Computed values

When Be3HgS2Se2 (R3m) is calculated with PET-OMat-S (machine-learned potential), the average volume per atom is 18.4 A^3/atom. As measured, unstrained MgCu2 (Fd-3m) has a volume of 14.42 Å³/atom (diffraction). We ran PBE+D3(BJ) on MgCu$_{2}$ (I4/mmm, No. 139) (-3% uniaxial deformation along [100]) and found that its average volume per atom is 13.5 A^3/atom. We ran PBE+U on Cs$_{3}$Mn$_{2}$F$_{9}$ (P6$_{3}$/mmc, No. 194) and found that its average volume per atom is 19.9 A^3/atom. We ran SevenNet-l3i5 (machine-learned potential) on Al$_{2}$AsSb (P-4m2, No. 115) (ε$_{biax}$ = +2% in the (001) plane) and found that its average volume per atom is 27.7 A^3/atom. We ran PBEsol on CsCl-type CoAl and found that its average volume per atom is 11.2 A^3/atom. When TiAuCu2 (P4/mmm) is calculated with PBEsol, the average volume per atom is 14.0 A^3/atom. We ran PW91 on ScGaSb$_{2}$ (R-3m, No. 166) and found that its average volume per atom is 25.8 A^3/atom. When Ag$_{2}$Co$_{2}$TeO$_{6}$ (C2/m, No. 12) is calculated with PBE+U, the average volume per atom is 14.5 A^3/atom.